DFT results

tetragonal AgCuZnSiTe$_4$ (space group I$\bar{4}$) was studied in HSE06, where its calculated E$_g$^dir equals 0.946 eV and its harmonic mean of the directional hole effective masses equals 0.221 m0.

InAl2P2As (space group Imm2) was studied in HSE06, where its calculated E$_g$^dir equals 1.888 eV.

CaGa2Bi2O7 (space group R32) was studied in PBEsol, where its calculated E$_g$^dir equals 3.141 eV.

Within DD-r2SCANH, monoclinic NaY$_2$AgSe$_4$ (sodium yttrium silver selenide) (space group P2/m) (at p = 3 GPa) is found to have a calculated E$_g$^dir of 3.119 eV.

Within r2SCAN+rVV10, tetragonal HfZr$_2$PbO$_8$ (hafnium zirconium lead oxide) (space group I$\bar{4}$2m) is found to have a calculated E$_g$^dir of 2.692 eV.

Within r2SCAN+D3(BJ), orthorhombic In$_3$AlP$_2$As$_2$ (space group Amm2) (+1.5% axial strain in the [001] direction) is found to have a calculated E$_g$^dir of 1.016 eV.

Within HSE06, monoclinic Ba$_2$SrMg$_2$P$_4$ (barium strontium magnesium phosphide) (space group C2/m) is found to have a calculated E$_g$^dir of 0.940 eV.

Within HSE06, rhombohedral MgCaO$_2$ (magnesium calcium oxide) (space group R$\bar{3}$m) (biaxial ε$_∥$ = -1.6%, (0001) plane) is found to have a calculated E$_g$^dir of 6.243 eV.

triclinic ZnCd$_2$Al$_2$S$_6$ (zinc cadmium aluminum sulfide) (space group P1) (lattice fixed to that of ZnCd$_2$Al$_2$Se$_6$) was studied in HSE06, where its calculated E$_g$^dir equals 2.807 eV.

orthorhombic Cs$_2$P$_2$SO$_5$ (space group Imm2) (biaxial ε$_∥$ = -1%, (001) plane) was studied in HSE06, where its calculated E$_g$^dir equals 5.577 eV.

Within GW (G0W0@HSE06), beta-GaSe (space group P6$_3$/mmc) is found to have a calculated E$_g$^dir of 2.428 eV. As measured, it has a smallest direct gap of 1.97 eV (powder, diffuse reflectance).

monoclinic SrZn$_2$PbTeSe$_3$ (space group Pm) was studied in GW (G0W0@HSE06), where its calculated E$_g$^dir equals 2.601 eV.

orthorhombic CsRbLi$_2$Hg$_2$Te$_4$ (space group Cmm2) was studied in RS-DDH, where its calculated E$_g$^dir equals 2.869 eV.

rhombohedral InGa$_4$As$_2$P$_3$ (space group R3m) was studied in PBEsol, where its calculated E$_g$^dir equals 0.665 eV.

triclinic SrCuAgSiSSe$_3$ (space group P1) was studied in M08-SO, where its calculated E$_g$^dir equals 4.147 eV.

zinc-blende BeSe (biaxial ε$_∥$ = +1%, (001) plane) was studied in r²SCAN, where its calculated E$_g$^dir equals 4.877 eV. Measurements on unstrained BeSe (zincblende, F-43m) find a smallest direct gap of 5.5 eV (direct gap at zone centre).

Within GW (G0W0@PBEsol), trigonal GeBi$_4$Te$_7$ (space group P$\bar{3}$m1) is found to have a calculated E$_g$^dir of 0.782 eV. In experiments on GeBi4Te7 (P-3m1), the band gap is 0.21 eV (electrical resistivity).

B4PAs2Sb (space group R3m) (+1% biaxial strain in the (11-20) plane, other dimensions held) was studied in HSE06, where its calculated E$_g$^dir equals 2.376 eV, its strain energy per atom equals 3.223 meV per atom and its mean in-plane stress σ$_∥$ (positive = tensile) equals 3.579 GPa.

trigonal CsLiGeF$_6$ (space group P312) ((0001) biaxial strain, ε$_∥$ = +3%, ε$_⊥$ = 0) was studied in PBEsol, where its calculated E$_g$^dir equals 6.140 eV.

Within HSE06, monoclinic Mg$_2$CdHgZn$_2$Te$_6$ (space group P2) (biaxial ε$_∥$ = +2.4%, (001) plane) is found to have a calculated E$_g$^dir of 1.173 eV, a strain energy per atom of 8.344 meV per atom and a mean in-plane stress σ$_∥$ (positive = tensile) of 1.857 GPa.

orthorhombic Al$_3$NP$_2$ (space group C222) was studied in HSE06, where its calculated E$_g$^dir equals 1.046 eV and its harmonic mean of the directional hole effective masses equals 0.503 m0.

Within HSE06, tetragonal AgNaCdSiS$_4$ (space group I$\bar{4}$) is found to have a calculated E$_g$^dir of 2.932 eV, a harmonic mean of the directional hole effective masses of 1.224 m0, a polycrystalline shear modulus in the Voigt-Reuss-Hill approximation of 16.34 GPa, a Young's modulus (Voigt–Reuss–Hill average) of 44.16 GPa, an elastic constant C$_{11}$ of 64.11 GPa and an elastic constant C$_{12}$ of 44.64 GPa.

tetragonal Al$_4$PAs$_2$Sb (space group P$\bar{4}$2m) (+2.4% axial strain in the [110] direction) was studied in DSH, where its calculated E$_g$^dir equals 1.204 eV.

tetragonal CsRbCaCl$_4$ (cesium rubidium calcium chloride) (space group I4mm) was studied in HSE06, where its calculated E$_g$^dir equals 6.424 eV.

Within GW (G0W0@HSE06), orthorhombic perovskite LaScO$_3$ (biaxial ε$_∥$ = +0.8%, (001) plane) is found to have a calculated E$_g$^dir of 6.806 eV. Experiment gives unstrained LaScO3 (Pnma) a band gap of 6.0 eV (onset of optical conductivity).

tetragonal BiCuSeO (space group P4/nmm) (biaxial ε$_∥$ = +0.75%, (001) plane) was studied in r2SCAN0 (remark: doubtful), where its calculated E$_g$^dir equals 2.196 eV.

TiAuIn (space group F-43m) (on the lattice of HfAuIn) was studied in TPSSh, where its calculated E$_g$^dir equals 1.018 eV.

SrGa2S2Se2 (space group Cccm) was studied in HSE06, where its calculated E$_g$^dir equals 3.310 eV.

rhombohedral In$_2$Sb$_2$S$_3$Se$_3$ (space group R3m) (biaxial ε$_∥$ = +1%, (0001) plane) was studied in DSH, where its calculated E$_g$^dir equals 1.451 eV.

c-BN (+1.2% axial strain in the [001] direction) was studied in HISS, where its calculated E$_g$^dir equals 11.58 eV, its strain energy per atom equals 2.091 meV per atom and its axial stress under uniaxial loading (tensile positive) equals 9.742 GPa. Experimentally, BN (hexagonal (layered), P63/mmc) has a smallest direct gap of 6.42 eV (film, 300 K, photocurrent excitation spectroscopy).

Within r²SCAN, PbCd2SeTe2 (space group Cm) (+1.5% uniaxial strain along [010], other dimensions held) is found to have a calculated E$_g$^dir of 1.797 eV.

Within HSE06, tetragonal SrZn$_2$P$_2$ (strontium zinc phosphide) (space group I4/mmm) is found to have a calculated E$_g$^dir of 1.383 eV. Experimentally, SrZn2P2 (P-3m1) has a smallest direct gap of 1.89 eV (powder, diffuse reflectance).